First-principles data

Task: estimate the HSE06 result for a (01-18) slab of nickelous carbonate (NiCO3) (space group R-3c) (outermost layer O, subsurface NiCO, from the bulk band edges).
Answer: ionization energy 8.09 eV

Task: estimate the HSE06 result for the (001) surface of FeSi2 (space group Cmce) (ending in 2 Si over 2 Fe, from the bulk band edges).
Answer: ionization energy 5.01 eV
In the lab, FeSi2 (β, Cmce) shows an ionisation energy of 4.71 eV (n-type film, epitaxial on Si(111), photoelectron threshold).

Q: What does HSE06 give for olivine-type Tm2ZnS4(100) (outermost layer Tm, subsurface 2 S, from the bulk band edges) (remark: 4f levels left out)?
A: The ionization energy is 7.21 eV.

Task: estimate the r2SCAN result for BeCdSi2As4(110) (space group I-4) (outermost layer CdSiAs2, subsurface As, from the bulk band edges).
Answer: ionization energy 5.15 eV

Task: estimate the HSE06 result for a (10-1) slab of dicalcium aluminosilicate (Ca2Al2SiO7) (space group P21) (outermost layer O, subsurface AlO, from the bulk band edges).
Answer: ionization energy 7.73 eV

Task: estimate the HSE06 result for the (11-1) surface of LuBiO3 (space group C2/c) (ending in O over BiO, from the bulk band edges).
Answer: ionization energy 7.60 eV

Q: What does r²SCAN+rVV10 give for Ba2GeSe2S2(001) (space group P21/m) (outermost layer Ba, subsurface S, from the bulk band edges)?
A: The ionization energy is 4.38 eV.

Task: estimate the HSE06 result for AgAlSeS(011) (space group I212121) (outermost layer S, subsurface Al, from the bulk band edges).
Answer: ionization energy 6.73 eV

Q: What does r²SCAN+rVV10 give for the (130) surface of Rb2SnAs2 (space group Ibam) (ending in Rb over half a plane of As and As, from the bulk band edges)?
A: The ionization energy is 2.58 eV.

Task: estimate the HSE06 result for the (10-10) surface of CaBPO5 (space group P3121) (ending in O (out of CaO) over O, P, Ca (out of CaO) and O, from the bulk band edges).
Answer: ionization energy 8.13 eV

Q: What does HSE06 give for La3SiN4F(100) (space group Pnma) (outermost layer NF, subsurface 2 La, from the bulk band edges)?
A: The ionization energy is 4.49 eV.

Q: What does r²SCAN+U give for ZnNi4O5(101) (space group C2/m) (outermost layer ZnNi4O5, subsurface ZnNi4O5, from the bulk band edges)?
A: The ionization energy is 5.11 eV.

Q: What does r²SCAN+U give for LaMoO4(100) (space group Cmcm) (outermost layer half a layer of LaMoO4, subsurface LaMoO4, from the bulk band edges)?
A: The ionization energy is 4.93 eV.

Q: What does r2SCAN give for Cd2SnGeP4(101) (space group I-4) (outermost layer half a layer of P, subsurface Cd, from the bulk band edges)?
A: The ionization energy is 5.42 eV.

Task: estimate the r2SCAN result for the (101) surface of CsDyMo2O8 (space group P2/c) (ending in O over O and 2 O, from the bulk band edges) (remark: 4f levels left out).
Answer: ionization energy 7.81 eV

Q: What does r2SCAN give for a (001) slab of pavonite (AgBi3S5) (outermost layer half a layer of Ag, subsurface S, from the bulk band edges)?
A: The ionization energy is 4.94 eV.

Task: estimate the r²SCAN+U result for a (01-12) slab of hematite (diiron trioxide) (outermost layer O, subsurface Fe, from the bulk band edges).
Answer: ionization energy 6.29 eV
Experiment gives Fe2O3 (hematite (alpha, corundum type), R-3c) an ionisation energy of 6.6 eV (film, photoelectron spectroscopy).

Q: What does HSE06 give for CaBiS2F(100) (space group P4/nmm) (outermost layer CaBiS2F, subsurface CaBiS2F, from the bulk band edges)?
A: The ionization energy is 4.99 eV.

Task: estimate the r2SCAN result for double perovskite Sr2GdRuO6(010) (outermost layer O, subsurface O and Sr, from the bulk band edges).
Answer: ionization energy 5.43 eV

Q: What does r2SCAN give for La5Si3N9(110) (space group Cmce) (outermost layer half a layer of La4N4, subsurface La, from the bulk band edges)?
A: The ionization energy is 2.62 eV.

Q: What does r²SCAN+rVV10 give for InIrSe3(0001) (space group R-3) (outermost layer In, subsurface 3 Se, from the bulk band edges)?
A: The ionization energy is 4.61 eV.

Task: estimate the r²SCAN+rVV10 result for C6H4AgN5(011) (space group P-1) (outermost layer H, subsurface CH, CH, C and CN, from the bulk band edges).
Answer: ionization energy 5.40 eV

Q: What does HSE06 give for the (110) surface of Na2CuAs (space group Cmcm) (ending in Na over As, from the bulk band edges)?
A: The ionization energy is 3.18 eV.

Task: estimate the HSE06 result for the (110) surface of KAu(SO4)2 (space group C2/c) (ending in K over 2 O, from the bulk band edges).
Answer: ionization energy 7.87 eV